With PET-OMat-S (machine-learned potential), we obtain for InSc₂Se (#166) (uniaxial strain ∥ [112̄0]: +3%) a volume per atom of 22.9 Å^3/atom.
Calculations on Ge₃Mo₂Si₃Ti (#5) (uniaxial strain ∥ [010]: -1.2%) with PET-OMAD-S (machine-learned potential) yield a volume per atom of 14.1 Å^3/atom.
Calculations on CClN (I4mm) (at 3 GPa) with HSE06+D3 yield a volume per atom of 19.0 Å^3/atom. In experiments on CClN (Pmmn) at ambient pressure, the volume is 21.63 Å³/atom (diffraction).
Calculations on Ca₂H₂O₃ (#164) (uniaxial strain ∥ [112̄0]: -0.8%) with rev-vdW-DF2 yield a volume per atom of 11.9 Å^3/atom.